Calculated properties

| crystal | symmetry | measured | theory | remark | highest phonon wavenumber at q = 0 (without LO–TO splitting) [cm⁻¹] |
|---|---|---|---|---|---|
| holmium(III) phosphate (HoPO₄) | I4₁/amd | highest zone-centre phonon 1057 cm⁻¹ (Raman) | PBE+D3 | without LO-TO splitting | 1031 |
| xenotime erbium(III) phosphate | - | highest zone-centre phonon 1058 cm⁻¹ (295 K, micro-Raman) | B3LYP | without LO-TO splitting | 1052 |